Simulation summary

K2CuAuO4 [Amm2], on the lattice of Rb2CuAuO4 / DD-r2SCANH / theoretical minimum direct energy gap 4.400 eV
scheelite zirconium orthogermanate, ε_biax = +1.6% in the (100) plane, all other strains zero / DD-RSH-CAM / theoretical minimum direct energy gap 7.242 eV
monoclinic LaLu2F3At6 [Cm] / DD-RSH-CAM / theoretical minimum direct energy gap 3.718 eV
monoclinic Ta2WO8 [Cm], under biaxial strain of +2.25% in the (001) plane / DFT (PBEsol) (remark: doubtful) / theoretical minimum direct energy gap 1.749 eV
zinc-blende boron monoarsenide, -2% strain applied along the [001] axis / evGW0@r2SCAN / theoretical minimum direct energy gap 4.086 eV [experiment: unstrained BAs (zinc blende, F-43m): smallest direct gap 4.12 eV (300 K, spectroscopic ellipsometry)]
orthorhombic Rb2PdF2I2 [Pmm2] / DD-RSH-CAM / theoretical minimum direct energy gap 3.623 eV
rhombohedral K2LiP [R3m] / HSEsol / theoretical minimum direct energy gap 0.935 eV / harmonic mean of the directional hole effective masses 0.547 m₀
rhombohedral ordered Ba0.5Ca0.5S [R-3m], ε_biax = +1.6% in the (0001) plane, all other strains zero / DD-r2SCANH / theoretical minimum direct energy gap 4.359 eV
CsRbLi2Te2 [P4mm] / optB88-vdW / theoretical minimum direct energy gap 2.243 eV
MoN2 [P-6m2], at 8 GPa / HSE06 hybrid DFT / theoretical minimum direct energy gap 1.867 eV
trigonal mercury(II) selenide [P3_221] / HSE06 hybrid DFT / theoretical minimum direct energy gap 2.128 eV [experiment: HgSe (F-43m): band gap 0.0 eV (zero-gap material)]
chalcopyrite CuInSe2 [I-42d], at 2 GPa / r2SCAN meta-GGA (remark: doubtful: the gap is so narrow that the bands may be crossed or inverted) / theoretical minimum direct energy gap 0.113 eV [experiment: CuInSe2 (chalcopyrite, I-42d) at ambient pressure: band gap 1.02 eV (300 K)]
foordite tin niobate, under biaxial strain of -3% in the (001) plane / DD-PBE0 / theoretical minimum direct energy gap 2.640 eV
rhombohedral ordered In0.8Al0.2N [R3m] / HISS / theoretical minimum direct energy gap 1.769 eV / harmonic mean of the directional hole effective masses 0.393 m₀
cubic Ba2AlBiO6 [Fm-3m] / r2SCAN meta-GGA / theoretical minimum direct energy gap 0.186 eV
monoclinic ordered GaAs0.5Sb0.5 [Cm], +3% strain applied along the [100] axis / r2SCAN+D4 / theoretical minimum direct energy gap 0.258 eV [experiment: unstrained GaAs0.5Sb0.5 (alloy, F-43m): band gap 0.81 eV]